Calculations on InPdCu2Sn8 (space group I4/mmm) with MACE-MPA-0 (machine-learned potential) yield an average volume per atom of 25.3 Å³/atom.

With rMS-RPBEl, we obtain for wurtzite GaP (space group P6_3mc) (+1.5% (11-20) biaxial strain) an average volume per atom of 21.3 Å³/atom. As measured, unstrained GaP (F-43m) has a volume of 20.24 Å³/atom (diffraction).